Calculated properties

[DFT-r2SCAN] Mg3Y3CuSi2 in P-62m, Lu substituting for Y, 1 in 9: lattice parameter a = 7.172 Å, cell parameter along the c axis = 4.260 Å, average distance from the dopant site to its 15 nearest neighbors = 3.317 Å, per-atom volume change ΔV/V0 = -0.666 %
[DFT-r2SCAN] InGa₄NAs₄ in R3m, No. 160: lattice parameter a = 3.918 Å, cell parameter along the c axis = 47.85 Å, volumetric mass density = 5.541 g/cc, mean nearest-neighbour distance = 2.316 Å, shortest interatomic contact = 1.945 Å
[DFT-r2SCAN] ZnRhF₆ in R3̄, No. 148, antimony on the rhodium site, 1 in 4: lattice parameter a = 4.992 Å, cell parameter along the c axis = 13.76 Å, average distance from the dopant site to its 6 nearest neighbors = 1.893 Å, per-atom volume change ΔV/V0 = 1.252 %
[DFT-PBEsol] InSn₂Sb in I4̄2d, No. 122: lattice parameter a = 6.537 Å, cell parameter along the c axis = 13.07 Å, volumetric mass density = 5.637 g/cc, mean nearest-neighbour distance = 2.816 Å, shortest interatomic contact = 2.802 Å
[DFT-r2SCAN] ordered Sn₀.₅Ge₀.₅Te, nanosheet: lattice parameter a = 4.310 Å, lattice parameter b = 4.749 Å, vertical height h between the lowest and highest atoms = 2.885 Å
[DFT-r2SCAN] hcp Ni, substitutional niobium, 1 in 36: lattice parameter a = 2.461 Å, cell parameter along the c axis = 4.085 Å, average distance from the dopant site to its 12 nearest neighbors = 2.515 Å, per-atom volume change ΔV/V0 = 1.759 %
[DFT-r2SCAN] Hf2MnCo3 in R-3m, Cu substituting for Co, 1 in 12: lattice parameter a = 4.954 Å, cell parameter along the c axis = 11.91 Å, average distance from the dopant site to its 6 nearest neighbors = 2.488 Å, per-atom volume change ΔV/V0 = 0.376 %
[DFT-r2SCAN] Sc4Pd2NiZn in R-3m, Ag substituting for Zn, 1 in 4: lattice parameter a = 4.637 Å, cell parameter along the c axis = 22.66 Å, average distance from the dopant site to its 14 nearest neighbors = 3.058 Å, per-atom volume change ΔV/V0 = 0.474 %
[DFT-HSE06] zinc-blende GaN in F-43m, As substituting for Ga, 1 in 16: lattice parameter a = 4.529 Å, average distance from the dopant site to its 4 nearest neighbors = 2.107 Å, per-atom volume change ΔV/V0 = 2.120 %
[r2SCAN+rVV10] HgO in P3221, Se substituting for Hg, 1 in 12: lattice parameter a = 3.624 Å, cell parameter along the c axis = 8.971 Å, average distance from the dopant site to its 2 nearest neighbors = 1.779 Å, per-atom volume change ΔV/V0 = 4.564 %
[DFT-r2SCAN] monoclinic AlNbO₄ in C2/m, No. 12: lattice parameter a = 12.13 Å, lattice parameter b = 3.764 Å, cell parameter along the c axis = 6.482 Å, volumetric mass density = 4.334 g/cc, mean nearest-neighbour distance = 1.858 Å, cell angle beta (conventional cell) = 107.8 degrees; vs experiment: a = 12.156, b = 3.735, c = 6.489 Å (X-ray powder diffraction, on the paper's own axes)
[DFT-r2SCAN] Zr4NbAu3 in P4/mmm, Hf substituting for Nb, 1 in 4: lattice parameter a = 3.220 Å, cell parameter along the c axis = 15.51 Å, average distance from the dopant site to its 8 nearest neighbors = 3.038 Å, per-atom volume change ΔV/V0 = 0.675 %